Computed values

ordered Ta0.5Nb0.5Rh3Co3Al (No. 44); HSE; calculated energy gap 0.0 eV
Mg2B(010) (No. 12), 9.4 Å thick; r2SCAN+rVV10; calculated energy gap 0.0 eV
BiCuCa(010) (No. 62), 6.9 Å thick; HISS; calculated energy gap 0.5 eV
BiInRb2Br4Cl2 (No. 1); HSE; calculated energy gap 2.3 eV
Ru2EuAs2, (101) thin film, ca. 8 Å thick, outermost arsenic exchanged for phosphorus; GGA-PBEsol; calculated energy gap 0.0 eV
AgP2BiSe6 (No. 148), two-dimensional crystal, 1L; HSE06@PBE; calculated energy gap 2.4 eV [expt.: AgP2BiSe6 (R-3): band gap 1.6 eV (an indirect gap, at 20 K, by optical transmission, on a thin flake)]
AlRh8Mg4Si3 (No. 221); MS-B86bl; calculated energy gap 0.0 eV
Pd6Ca2Sb(110) (No. 12), 9.7 Å thick; HSE; calculated energy gap 0.0 eV